Computed values

* tetragonal BaMn2P2 (No. 139): PBE0 Mn spin magnetic moment ms 4.10 μ_B; vs observed: ordered moment = 4.2 μB (for Mn, give or take 0.1, at a low temperature)
* spinel cadmium chromium sulfide (No. 227), structure relaxed at the r²SCAN level: r²SCAN+DMFT at 600 K, paramagnetic calculated bandgap energy 1.90 eV; vs observed: optical gap = 1.57 eV (spinel, absorption edge)
* rock-salt hafnium carbide: rVV10 bulk modulus B0 235 GPa; vs observed: bulk modulus = 241 GPa (298 K)
* chalcopyrite lithium indium telluride (No. 122): r²SCAN+D4 V/N 32.9 Å³ per atom
* orthorhombic strontium hafnate (No. 62): vdW-DF2 formation energy per atom -3.72 eV per atom; vs observed: formation enthalpy = -1784 kJ/mol, or -3.697 eV/atom (298 K, Kubaschewski's thermochemical tables)
* zinc-blende aluminum antimonide: optB86b-vdW V/N 29.6 Å³ per atom; vs observed: volume = 28.86 Å³/atom (diffraction)
* monoclinic H3PO4 (phosphoric acid) (No. 14): r²SCAN+D3 calculated bandgap energy 6.75 eV
* cubic strontium chloride: vdW-DF3-opt2 TO phonon frequency at Γ 146 1/cm; vs observed: zone-centre TO phonon = 147 cm⁻¹ (fluorite)
* magnesium metasilicate ilmenite: r²SCAN+rVV10 formation energy per atom -3.02 eV per atom; vs observed: formation enthalpy = -1486.6 kJ/mol, or -3.0815 eV/atom (ilmenite, 298 K)
* rock-salt silver bromide: DFT-r2SCAN (remark: of the electrons alone, at long wavelengths) optical refractive index 2.29, optical anisotropy Δn 0.000; vs observed: refractive index = 2.253 (at 589.3 nm)
* CdSiP2 (I-42d): r²SCAN, harmonic (remark: without LO-TO splitting) highest-frequency Γ mode without LO–TO splitting 478 1/cm
* cubic Laves phase ZrCo2: DFT (LDA) Zr spin magnetic moment ms 0.00 μ_B, Co spin magnetic moment ms 0.00 μ_B
* CaFe2O4-type strontium indate: HSEsol V/N 12.9 Å³ per atom; vs observed: volume = 13.10 Å³/atom (diffraction)
* Rh2VSn (I4/mmm): revPBE+D3 magnetic moment 0.30 μ_B/atom
* scheelite-type barium molybdate, structure relaxed with r2SCAN+D4: DFT-r2SCAN high-frequency relative permittivity 3.40
* CsCl-type TmCd: MS2 formation energy per atom -0.32 eV per atom